{"compound": "Na₂Er(CO₃)(PO₄)", "space_group": "P2₁/m, #11", "method": "PBE0", "density [g/cm³]": 3.68, "energy above competing phases [meV/atom]": 28}
{"compound": "Y₂InSn₃", "space_group": "Cmmm, #65", "system": "(1 3 1) surface plane", "method": "r²SCAN", "work function [eV]": 3.83}
{"compound": "Na₂Ca₃I₈", "space_group": "C2/m, #12", "method": "HSE06", "static dielectric constant": 6.1}
{"compound": "Sc₄SbTe₄", "space_group": "C2/m, #12", "method": "r²SCAN+rVV10, from the optical spectrum", "plasma energy of the free electrons [eV]": 2.76}
{"compound": "Sc3Se2S2", "space_group": "C2/m", "method": "phonons alone in r²SCAN, at 300 K", "mean free path of electrons at 300 K in r2SCAN, with any correction for spin-orbit coupling [nm]": 8.8, "phonon-limited resistivity at 300 K in r2SCAN, with any correction for spin-orbit coupling [μΩ cm]": 32.77}
{"compound": "Y₄Ga₂O", "space_group": "P2₁/m, #11", "method": "r²SCAN", "density [g/cm³]": 4.97, "energy above competing phases [meV/atom]": 60, "cohesive energy [eV/atom]": 4.90, "states at Fermi level [per eV per atom]": 0.33}
{"compound": "Ca3La3Pt4", "space_group": "Amm2", "method": "r²SCAN", "formation energy [eV/atom]": -1.00}
{"compound": "AgIn5S8", "space_group": "F-43m", "method": "Boltzmann equation in r²SCAN", "share of the lattice thermal conductivity that is tunnelling between modes at 300 K by the Boltzmann equation in r2SCAN [%]": 10.92, "ratio of the best direction's lattice thermal conductivity to the worst's at 300 K by the Boltzmann equation in r2SCAN": 1.00, "lattice thermal conductivity in its worst direction at 300 K by the Boltzmann equation in r2SCAN [W/(m K)]": 2.30, "mean width of the phonons, as a share of their frequency, at 300 K by the Boltzmann equation in r2SCAN [%]": 3.11, "mean lattice thermal conductivity at 300 K by the Boltzmann equation in r2SCAN [W/(m K)]": 2.30, "experiment": "AgIn5S8 (alloy, Fd-3m): thermal conductivity 2.6 W/(m K) (300 K, absolute steady-state method)"}
{"compound": "InGaAlSb₃", "space_group": "Imm2, #44", "method": "r²SCAN+rVV10", "net magnetic moment [μB/atom]": 0.00}
{"compound": "Sc7Ni2Te2", "space_group": "Imm2", "system": "(011) surface", "method": "r²SCAN", "surface energy [J/m2]": 0.84}
{"compound": "HgPdP₂O₇", "space_group": "C2/c, #15", "method": "r²SCAN+rVV10", "net magnetic moment [μB/atom]": 0.00}
{"compound": "MnPtAl", "space_group": "P6₃/mmc, #194", "system": "(112̄0) surface plane", "method": "r²SCAN", "work function [eV]": 4.74}
{"compound": "CuRuO4", "space_group": "Pnc2", "method": "r²SCAN", "shear modulus [GPa]": 83, "Young's modulus [GPa]": 216}
{"compound": "Y₁₂Ni₆Pb", "space_group": "Im3̄, #204", "system": "(3 0 1) surface plane", "method": "r²SCAN", "surface energy [J/m2]": 1.26}
{"compound": "Fe₁₃Co₃", "space_group": "Pm3̄m, #221", "system": "(2 2 1) surface plane", "method": "r²SCAN", "surface energy [J/m2]": 2.78}
{"compound": "Mg3Bi2O", "space_group": "Cmcm", "method": "r²SCAN+rVV10, from the optical spectrum", "plasma energy of the free electrons [eV]": 5.62}
{"compound": "Bi₃Se₄", "space_group": "R3̄m, #166", "method": "r²SCAN+rVV10", "net magnetic moment [μB/atom]": 0.00}
{"compound": "HgBiAs", "space_group": "R3m, #160", "method": "rev-vdW-DF2", "calculated band gap [eV]": 0.00}
{"compound": "Sb₃Te", "space_group": "Cmcm, #63", "system": "(1 1 2) surface plane", "method": "r²SCAN+rVV10", "work function [eV]": 4.42}
{"compound": "wurtz-stannite Li₂CdGeS₄", "method": "r²SCANh, of the electrons alone, at long wavelengths", "birefringence": 0.110, "refractive index": 2.096}
{"compound": "Ca₆CdMnO₈", "space_group": "P4/mmm, #123", "method": "r²SCAN+U", "formation energy [eV/atom]": -2.88}
{"compound": "Ti₃SnO₈", "space_group": "Immm, #71", "method": "HSE06", "calculated band gap [eV]": 3.38}
{"compound": "Gd2ZrO5", "space_group": "Cmcm", "method": "Boltzmann equation in r²SCAN", "share of the lattice thermal conductivity that is tunnelling between modes at 300 K by the Boltzmann equation in r2SCAN [%]": 3.83, "mean width of the phonons, as a share of their frequency, at 300 K by the Boltzmann equation in r2SCAN [%]": 2.04}
{"compound": "wurtzite BeO", "space_group": "P6₃mc, #186", "method": "HSE06", "calculated band gap [eV]": 9.58, "experiment": "band gap 10.4 eV"}